Compound  Symmetry  Case  measured  Method  Result
Co3Mn2Si  P6_3/mmc  -  -  r2SCAN meta-GGA  magnetic moment 2.1 μB per atom
CMoTa  C2/m  temperature: 1600  -  PET-MAD, by classical dynamics at 300 K  linear CTE at 300 K (MD, universal potential) 6.1 ppm/°C
La3AgN  Pnma  -  -  HSE06 hybrid DFT  theoretical bandgap 0.0 eV
alpha-copper(II) orthovanadate  P-1  -  band gap = 2.18 eV (powder, diffuse reflectance)  r2SCAN meta-GGA  theoretical bandgap 1.1 eV
BaGd2Se6  Immm  -  -  r2SCAN meta-GGA  largest atomic magnetic moment 6.99 μ_B; magnetisation μ_0M 0.00 T; energy change from FM to the most stable non-FM ordering -2 meV per magnetic atom
chalcopyrite As2BeSi  -  -  -  r2SCAN+rVV10  crystallographic density D_x 4.13 g/cm3; decomposition energy ΔE_d (compound minus competing phases) -118 meV/atom; E_coh per atom 4.00 eV atom⁻¹
Ag2CdSiO4  I-4  -  -  HSE06 with spin-orbit coupling where it matters, at 300 K  density of states effective mass for electrons m_de with the HSE06 hybrid functional 0.35 m₀
G-phase Ge7Nb6Ni16  -  -  -  r2SCAN meta-GGA  crystallographic density D_x 9.09 g/cm3; decomposition energy ΔE_d (compound minus competing phases) 3 meV/atom; E_coh per atom 5.22 eV atom⁻¹; DOS at E_F 0.64 per eV per atom
Ge3NiSr2  Fmmm  -  -  r2SCAN meta-GGA  magnetic moment 0.0 μB per atom
Ca5ZnO6  C2/m  (131) surface  -  G0W0@r2SCAN, with the vacuum from r2SCAN  G0W0 electron affinity of the most stable surface 0.10 eV; ionisation potential of the most stable crystal face from one-shot GW 5.91 eV
(110)-oriented Aurivillius-phase SBT surface  Cmc2_1  against: CdTe  SrBi2Ta2O9 (Cmc21): electron affinity = 3.4 eV (film, XPS)  r2SCAN+rVV10  E_vac − E_VBM (semilocal DFT) 6.82 eV; χ (semilocal DFT) 3.91 eV
Ba16O32YZr7  P4/mmm  -  -  r2SCAN meta-GGA  average volume per atom 17 Å3/atom